Simulation summary

Calculations on FrLuS₂ (P6₃/mmc) (lattice fixed to that of FrLuSe₂) with DFT (r2SCAN) yield a calculated direct band gap of 2.480 eV.

With DFT-LDA, we obtain for Zr₃S₂Se₄ (P3̄m1) a calculated direct band gap of 0.662 eV.

Calculations on ordered In₀.₅Al₂.₅N₂As (R3) (under biaxial strain of +1.6% in the (0001) plane) with evGW@r²SCAN yield a calculated direct band gap of 2.791 eV.

Calculations on stannite Cu2HgSiTe4 (I-42m) with HISS+SOC yield a calculated direct band gap of 1.004 eV.

With vdW-DF-cx, we obtain for W2SeS2Te (Cm) (-0.5% uniaxial strain along [001]) a calculated direct band gap of 0.740 eV.

With DFT (r2SCAN), we obtain for B1 cadmium(II) oxide (remark: doubtful: the gap is so narrow that the bands may be crossed or inverted) a calculated direct band gap of 1.454 eV. As measured, it has a smallest direct gap of 2.35 eV (rocksalt, direct optical gap).

Calculations on ordered Mg₀.₁₂₅Hg₀.₈₇₅S₀.₁₂₅Se₀.₈₇₅ (P3m1) (lattice fixed to that of MgCd₇SSe₇) with M05-2X yield a calculated direct band gap of 2.576 eV.

Calculations on chalcopyrite copper indium sulfide (I4̄2d) with mBJ yield a calculated direct band gap of 0.673 eV. In the lab, it shows a band gap of 1.53 eV (chalcopyrite).

Calculations on lithium hafnium chloride (R3̄) with HSE06+D3 yield a calculated direct band gap of 5.698 eV.

With HISS, we obtain for Sc₂SeO (R3̄m) (remark: doubtful) a calculated direct band gap of 0.408 eV.

Calculations on ordered CdS₀.₂Se₀.₈ (R3m) with r²SCANh yield a calculated direct band gap of 1.597 eV.

With SCAN, we obtain for LiCd₂GaS₄ (I4̄2m) (+3% (001) biaxial strain, out-of-plane dimension fixed) a calculated direct band gap of 2.244 eV.

Calculations on lead sesquioxide (P2₁/c) with DD-RSH-CAM yield a calculated direct band gap of 2.596 eV.

Calculations on ordered Cd₀.₂₅Zn₀.₇₅S (P4̄m2) with DFT (r2SCAN) yield a calculated direct band gap of 2.235 eV. In experiments on Cd0.25Zn0.75S (alloy, P63mc), the band gap is 3.2 eV (film, optical absorption).

With evGW0@r²SCAN, we obtain for RbPbTlBr₆ (P312) a calculated direct band gap of 3.890 eV.

With DFT-LDA, we obtain for HfSi2GeO8 (Immm) a calculated direct band gap of 2.449 eV.

Calculations on Ag2Te3Mo3O16 (C2) with hybrid DFT (HSE06) yield a calculated direct band gap of 3.392 eV. Experimentally, Ag2Te3Mo3O16 (C2) has a band gap of 2.85 eV.

With hybrid DFT (HSE06), we obtain for brownmillerite-type Sr₂In₂O₅ (+2% uniaxial strain parallel to [001]) a calculated direct band gap of 2.351 eV.

With BEEF-vdW, we obtain for ordered Mg₀.₇₅Cd₀.₂₅Se (R3̄m) (lattice fixed to that of Mg₃ZnSe₄) a calculated direct band gap of 1.533 eV.

With hybrid DFT (HSE06), we obtain for ordered Mg₀.₂Cd₀.₈S₀.₄Se₀.₆ (R3m) (-3% uniaxial strain parallel to [0001]) a calculated direct band gap of 1.895 eV, an E_strained − E_unstrained of 5.046 meV atom⁻¹ and a uniaxial stress (tension positive) of -1.948 GPa.

With hybrid DFT (HSE06), we obtain for CdPb3Te4 (Pmm2) a calculated direct band gap of 1.085 eV, an orientationally averaged effective hole mass (harmonic average) of 0.117 m_0, a Voigt–Reuss–Hill shear modulus of 19.14 GPa, an isotropic Young's modulus in the Voigt–Reuss–Hill (VRH) scheme of 47.66 GPa, a Poisson's ratio (Voigt–Reuss–Hill average) of 0.245 and a polycrystalline longitudinal sound velocity of 2.720 km s⁻¹.

With HSE12+SOC, we obtain for yttrium sesquisulfide (R3̄) a calculated direct band gap of 3.945 eV. Experiment gives Y2S3 (monoclinic, P21/m) a band gap of 2.58 eV.

Calculations on scheelite-type CaMoO4 (I41/a) (+3% biaxial strain in the (110) plane, other dimensions held) with v2-sregTM yield a calculated direct band gap of 3.547 eV. As measured, unstrained CaMoO4 (I41/a) has a band gap of 4.76 eV (single crystal, optical absorption edge).

Calculations on MgB2GeN4 (I-42m) with PBEsol+D3(BJ)-ATM yield a calculated direct band gap of 3.132 eV.